At the Boltzmann equation in the hybrid HSE06 level, hafnon (hafnium silicate) (temperature: 300) shows a mean lattice thermal conductivity in HSE06 at 300 K of 19.4 W/(m K), a lattice thermal conductivity in its worst direction at 300 K by the Boltzmann equation in HSE06 of 18.26 W/(m K), a ratio of the best direction's lattice thermal conductivity to the worst's at 300 K by the Boltzmann equation in HSE06 of 1.19, a mean width of the phonons, as a share of their frequency, at 300 K by the Boltzmann equation in HSE06 of 1.00 % and a share of the lattice thermal conductivity that is tunnelling between modes at 300 K by the Boltzmann equation in HSE06 of 1.76 %. Experiment gives it a thermal conductivity of 11 W/(m K) (polycrystal, 295 K).
According to Boltzmann equation in the hybrid HSE06, monoclinic CoFeAu2O4 (P2/m) (temperature: 300) (remark: without scattering by spins) has a mean lattice thermal conductivity in HSE06 at 300 K of 24.5 W/(m K), a lattice thermal conductivity in its worst direction at 300 K by the Boltzmann equation in HSE06 of 18.48 W/(m K) and a ratio of the best direction's lattice thermal conductivity to the worst's at 300 K by the Boltzmann equation in HSE06 of 1.61.
At the Boltzmann equation in the hybrid HSE06 level, Ti2O3 (Immm) (temperature: 300) (remark: without scattering by spins) shows a mean lattice thermal conductivity in HSE06 at 300 K of 21.6 W/(m K), a lattice thermal conductivity in its worst direction at 300 K by the Boltzmann equation in HSE06 of 15.29 W/(m K) and a ratio of the best direction's lattice thermal conductivity to the worst's at 300 K by the Boltzmann equation in HSE06 of 1.74. In experiments on Ti2O3 (corundum type, R-3c), the thermal conductivity is 4.4 W/(m K) (298 K, lattice part).
At the Boltzmann equation in the hybrid HSE06 level, hexagonal calcium orthostannate (Ca2SnO4) (P-62m) (temperature: 300) shows a mean lattice thermal conductivity in HSE06 at 300 K of 3.69 W/(m K), a lattice thermal conductivity in its worst direction at 300 K by the Boltzmann equation in HSE06 of 2.37 W/(m K), a ratio of the best direction's lattice thermal conductivity to the worst's at 300 K by the Boltzmann equation in HSE06 of 2.67, a mean width of the phonons, as a share of their frequency, in HSE06 at 300 K of 3.4 % and a share of the lattice thermal conductivity that is tunnelling between modes at 300 K by the Boltzmann equation in HSE06 of 17.35 %.
According to Boltzmann equation in the hybrid HSE06, hexagonal CuRhO2 (P63/mmc) (temperature: 300) has a mean lattice thermal conductivity in HSE06 at 300 K of 118.5 W/(m K), a lattice thermal conductivity in its worst direction at 300 K by the Boltzmann equation in HSE06 of 114.18 W/(m K), a ratio of the best direction's lattice thermal conductivity to the worst's at 300 K by the Boltzmann equation in HSE06 of 1.06, a mean width of the phonons, as a share of their frequency, at 300 K by the Boltzmann equation in HSE06 of 0.30 % and a share of the lattice thermal conductivity that is tunnelling between modes at 300 K by the Boltzmann equation in HSE06 of 0.00 %.
At the Boltzmann equation in the hybrid HSE06 level, orthorhombic aluminum antimonate (AlSbO4) (Cmmm) (temperature: 300) shows a mean lattice thermal conductivity in HSE06 at 300 K of 44.2 W/(m K), a lattice thermal conductivity in its worst direction at 300 K by the Boltzmann equation in HSE06 of 26.90 W/(m K), a ratio of the best direction's lattice thermal conductivity to the worst's at 300 K by the Boltzmann equation in HSE06 of 2.17, a mean width of the phonons, as a share of their frequency, at 300 K by the Boltzmann equation in HSE06 of 0.79 % and a share of the lattice thermal conductivity that is tunnelling between modes at 300 K by the Boltzmann equation in HSE06 of 0.62 %.
At the Boltzmann equation in the hybrid HSE06 level, monoclinic SnWMo2O8 (Cm) (temperature: 300) shows a mean lattice thermal conductivity in HSE06 at 300 K of 23.7 W/(m K), a lattice thermal conductivity in its worst direction at 300 K by the Boltzmann equation in HSE06 of 17.14 W/(m K), a ratio of the best direction's lattice thermal conductivity to the worst's at 300 K by the Boltzmann equation in HSE06 of 1.59, a mean width of the phonons, as a share of their frequency, at 300 K by the Boltzmann equation in HSE06 of 0.57 % and a share of the lattice thermal conductivity that is tunnelling between modes at 300 K by the Boltzmann equation in HSE06 of 0.63 %.
According to Boltzmann equation in the hybrid HSE06, rhombohedral MgZn3Ti4O12 (R3) (temperature: 300) has a mean lattice thermal conductivity in HSE06 at 300 K of 4.5 W/(m K), a lattice thermal conductivity in its worst direction at 300 K by the Boltzmann equation in HSE06 of 4.40 W/(m K), a ratio of the best direction's lattice thermal conductivity to the worst's at 300 K by the Boltzmann equation in HSE06 of 1.10, a mean width of the phonons, as a share of their frequency, at 300 K by the Boltzmann equation in HSE06 of 3.14 % and a share of the lattice thermal conductivity that is tunnelling between modes at 300 K by the Boltzmann equation in HSE06 of 18.98 %.